First-principles data

Compound & Symmetry & System & Method & Result & measured \\
\hline
orthorhombic TaVSi & Pnma, no. 62 & - & r²SCAN & density 9.94 g/cm³; cohesive energy 6.45 eV/atom; states at Fermi level 0.36 per eV per atom & - \\
tetragonal U₃GeN₄ & P4/mmm, no. 123 & - & r²SCAN & energy of formation -1.41 eV per atom & - \\
GeAs4Te7 & P3m1 & - & optB86b-vdW & volume 27.8 Å³ per atom & - \\
Ruddlesden–Popper Cs₂PbI₂Cl₂ & - & - & DD-RSH-CAM with spin-orbit coupling & calculated band gap 3.24 eV & optical gap 3.01 eV (diffuse reflectance) \\
NbNBr & Pmmn & - & r²SCAN+D3 & volume 19.3 Å³ per atom & - \\
Na2TcF6 & P-3m1 & - & r²SCAN & density 3.71 g/cm³; energy above competing phases 85 meV/atom; cohesive energy 4.23 eV/atom & - \\
spinel ZnCo₂O₄ & - & - & a Pourbaix diagram (r²SCAN+U, with tabulated energies of ions and oxides) & largest share of its atoms other than O and H that dissolve or leave as gas at pH 14 from 0.6 to 1.5 V 0.0 %; volume of the solids with oxygen that it turns into where it is least stable at pH 14 from 0.6 to 1.5 V, over its own 0.0; largest driving force to decompose in water at pH 14 from 0.6 to 1.5 V 0.00 eV per atom & - \\
orthorhombic Rb₂BeF₄ & Fddd, no. 70 & - & r²SCAN & energy of formation -3.25 eV per atom & - \\
rhombohedral IrTe₆Br₃ & R3̄c, no. 167 & - & GGA-PBE & calculated band gap 1.22 eV & - \\
trigonal ZnSO₄ & P3₁21, no. 152 & - & r²SCAN & density 3.42 g/cm³; cohesive energy 4.19 eV/atom & ZnSO4 (Pnma): cohesive energy 2389 kJ/mol (standard enthalpy of atomisation at 298 K); ZnSO4 (orthorhombic, Pnma): density 3.8 g/cm³ (298 K) \\
orthorhombic CdAlPS & I2₁2₁2₁, no. 24 & - & r²SCANh & calculated least direct gap 2.78 eV; density 3.74 g/cm³; energy above competing phases 22 meV/atom & - \\
monoclinic Ca₂MnFe₂O₈ & C2, no. 5 & - & r²SCAN & calculated least direct gap 0.63 eV & - \\
CdB2O3F2 & P31m & - & HSE & calculated least direct gap 5.00 eV & - \\
tetragonal YOs₂P₂ & I4/mmm, no. 139 & - & GGA-PBE & density 11.01 g/cm³; energy above competing phases 73 meV/atom; cohesive energy 6.35 eV/atom; states at Fermi level 0.36 per eV per atom & - \\
cubic ReMn₆N₂H₇ & Fm3̄m, no. 225 & - & r²SCAN+rVV10 & net moment 0.00 μB per atom & - \\
orthorhombic CuFeO₂ & Pna2₁, no. 33 & - & r²SCAN & density 5.44 g/cm³; cohesive energy 4.71 eV/atom & CuFeO2 (delafossite, R-3m): density 5.503 g/cm³ (calculated from lattice constants, X-ray cell) \\
monoclinic Cr₃Te₄ & C2/m, no. 12 & - & GGA-PBE & largest atomic moment 3.38 μB; magnetisation 0.67 T; size of the spin polarisation at Fermi level 96 %; lead of parallel spins over the best other order 28 meV per magnetic atom & ordered moment 2.68 μB (monoclinic, single crystal, for Cr, 3 K, field-dependent magnetization M(H)), saturation moment per atom 0.857 μB (approximate, printed per Cr atom) \\
Sc3RhO6 & R-3 & gap: HSE06, wavelength: 589, thickness: 500 & an independent-particle absorption spectrum with spin-orbit coupling (PBE, with HSE06's shift) & Abbe number with spin-orbit coupling 28.5 & - \\
cubic TiFeH₆ & F4̄3m, no. 216 & - & r²SCAN & net moment 0.00 μB per atom & - \\
orthorhombic Sr₄MnO₅ & Pmn2₁, no. 31 & - & r²SCAN & largest atomic moment 3.83 μB; magnetisation 0.00 T; lead of parallel spins over the best other order -136 meV per magnetic atom & - \\
monoclinic NaSbS₂ & C2/c, no. 15 & - & HSE & calculated least direct gap 1.44 eV & NaSbS2 (alloy, Fm-3m): smallest direct gap 2.0 eV (film, optical absorption) \\
CrO2 & I-42d & - & r²SCAN+U & volume 16.8 Å³ per atom & CrO2 (P42/mnm): volume 9.50 Å³/atom (diffraction) \\
orthorhombic BaZnAs₂ & Imm2, no. 44 & - & r²SCANh & calculated least direct gap 0.59 eV; density 5.79 g/cm³ & - \\
hexagonal SrTi(BO₃)₂ & P6₃/m, no. 176 & - & r²SCAN & shear modulus 43 GPa; Young's modulus 114 GPa & - \\
orthorhombic Cd(AsF₆)F & Pmma, no. 51 & no spin & r²SCAN & calculated least direct gap 4.72 eV & - \\
rutile-type NiF₂ & - & - & r²SCAN+U & volume 11.1 Å³ per atom & volume 11.12 Å³/atom (diffraction) \\
tetragonal Sr₃La₆Co₂N₉ & I4/mmm, no. 139 & - & r²SCAN & largest atomic moment 1.70 μB; magnetisation 0.00 T; size of the spin polarisation at Fermi level 0.0 %; lead of parallel spins over the best other order -189 meV per magnetic atom & - \\
cubic Ca₂RhAg & Fm3̄m, no. 225 & - & r²SCAN & density 5.51 g/cm³; energy above competing phases 46 meV/atom; cohesive energy 3.42 eV/atom; states at Fermi level 0.31 per eV per atom & - \\
hexagonal Y₂Mn₃Cu & P6₃/mmc, no. 194 & - & r²SCAN+rVV10 & net moment 0.57 μB per atom & - \\
cubic LiCa₂MnH₆ & Fm3̄m, no. 225 & - & GGA-PBE & net moment 0.00 μB per atom & - \\
cubic Dy₃HgC & Pm3̄m, no. 221 & - & GGA-PBE & density 9.90 g/cm³; energy above competing phases -4 meV/atom; states at Fermi level 1.31 per eV per atom & - \\
tetragonal BaNi₂As₄ & I4/mmm, no. 139 & - & r²SCAN & volume 21.1 Å³ per atom & - \\